Computed values

perovskite-phase YScO3, space group Pnma, zero stress, pseudocubic axes with a ≤ b ≤ c by LDA (remark: this method missed its lab check) -> lattice constant a 3.887 angstrom, b 3.887 angstrom, length of lattice vector c 3.890 angstrom, V per formula unit 58.68 Å^3
layered hexagonal (held flat) GaN with Si on 18.8% of the cation sites and compensating vacancies on 6.25% of the cation sites, stress-free, one quasi-random Ga36Si9N48 cell by r²SCAN (remark: not checked against measurements) -> a 3.232 angstrom, unit-cell dimension along the c axis 4.733 angstrom
Hf2Ni3Si4 (Cmce, #64), cell edges ordered a < c < b by r²SCAN -> lattice constant a 5.150 angstrom, b 13.587 angstrom, length of lattice vector c 6.822 angstrom
polar orthorhombic (Pca21) HfO2 with Gd on 6.25% of the cation sites and compensating vacancies on 1.56% of the O sites, (111) film at 0% biaxial strain, one quasi-random Hf30Gd2O63 cell by r2SCAN+rVV10 (remark: not checked against measurements) -> a 5.246 angstrom, lattice parameter b 5.038 angstrom, unit-cell dimension along the c axis 5.082 angstrom
SrTiO3 (perovskite, 8 f.u. cell, 6 Y in place of Sr, 6 Al in place of Ti), single SQS cell, stress σ = 0, SG Pm, pseudocubic setting with a ≤ b ≤ c by LDA (remark: not checked against measurements) -> lattice constant a 3.696 angstrom, b 3.715 angstrom, length of lattice vector c 3.733 angstrom, V per formula unit 51.25 Å^3, average inter-octahedral bond angle at the shared anions 154.7 °, maximum lattice angle deviation from 90° 1.1 °
rock salt Al0.75Sc0.25N with Ga on 16.7% of the cation sites, stress-free, one quasi-random Al28Sc12Ga8N48 cell by LDA -> a 4.164 angstrom
perovskite BaTiO3 with 2 Hf for Ti in 8 formula units, one quasi-random cell, stress-free, space group Cm, pseudocubic axes a ≤ b ≤ c by r2SCAN+rVV10 (remark: not checked against measurements) -> lattice constant a 4.028 angstrom, b 4.028 angstrom, length of lattice vector c 4.105 angstrom, V per formula unit 66.59 Å^3, average inter-octahedral bond angle at the shared anions 173.1 °, maximum lattice angle deviation from 90° 0.2 °
lutetium-doped wurtzite Al0.67Sc0.33N (12.5% of cation sites), fully relaxed Al26Sc16Lu6N48 supercell, one special quasi-random structure by GGA-PBEsol (remark: not checked against measurements) -> a 3.366 angstrom, unit-cell dimension along the c axis 4.925 angstrom
Ruddlesden-Popper phase Ca2TiO4, film orientation: (001), biaxial strain: 0%, space group: Pbca, axes: ideal Ruddlesden-Popper cell, a ≤ b by r2SCAN+rVV10 (remark: not checked against measurements) -> lattice constant a 3.802 angstrom, b 3.802 angstrom, length of lattice vector c 11.888 angstrom, V per formula unit 85.92 Å^3, average inter-octahedral bond angle at the shared anions 157.7 °
Heusler Ni2HfGa by GGA-PBEsol -> lattice constant a 6.003 angstrom; vs expt.: a = 6.045 Å (diffraction)
Ta2Se (P4/nmm, #129) by r²SCAN (remark: without dispersion, so weakly bound layers or chains may lie too far apart) -> lattice constant a 3.375 angstrom, length of lattice vector c 10.286 angstrom; vs expt.: a = 3.375, c = 9.832 Å (diffraction)
polar orthorhombic (Pca21) Hf0.5Zr0.5O2 with Mg on 3.12% of the cation sites and compensating vacancies on 1.56% of the O sites, (111) film at 0% biaxial strain, one quasi-random Zr16Hf15MgO63 cell by r²SCAN (remark: not checked against measurements) -> a 5.259 angstrom, lattice parameter b 5.057 angstrom, unit-cell dimension along the c axis 5.087 angstrom
lutetium-doped wurtzite Al0.83Sc0.17N (12.5% of cation sites), fully relaxed Al34Sc8Lu6N48 supercell, one special quasi-random structure by r²SCAN (remark: not checked against measurements) -> a 3.267 angstrom, unit-cell dimension along the c axis 5.043 angstrom
Al-substituted anatase TiO2 with 2 Al on the Ti sublattice and 1 vacancy on the O sublattice per 8 f.u., lowest arrangement found, (001) film at -2% biaxial strain, space group P1, the ideal anatase cell's axes a ≤ b by LDA (remark: not checked against measurements; the anatase cell is partly reconstructed; functionals give different forms of the anatase cell) -> lattice constant a 3.324 angstrom, b 3.506 angstrom, length of lattice vector c 10.238 angstrom, V per formula unit 28.49 Å^3, maximum lattice angle deviation from 90° 16.2 °
zinc blende Al0.67Sc0.33N with Mg on 8.33% of the cation sites and Hf on 8.33% of the cation sites, stress-free, one quasi-random Al24Sc16Hf4Mg4N48 cell by GGA-PBEsol (remark: not checked against measurements) -> a 4.606 angstrom
polar orthorhombic HfO2 with Ce substituting for 12.5% of the cations, (111) thin film under +2% biaxial strain, one quasirandom Hf28Ce4O64 supercell by r2SCAN+rVV10 (remark: not checked against measurements) -> a 5.318 angstrom, lattice parameter b 5.118 angstrom, unit-cell dimension along the c axis 5.141 angstrom